Tl2SnF6 (P-3m1): calculated and measured properties

Lattice constant a. In the lab it is 6.09 Å (powder X-ray diffraction). Calculations give 6.177 Å with DFT-PBE and 6.01 Å with DFT-PBEsol.

Lattice constant c. In the lab it is 4.878 Å (powder X-ray diffraction). Calculations give 4.794 Å with DFT-PBEsol and 4.966 Å with DFT-PBE.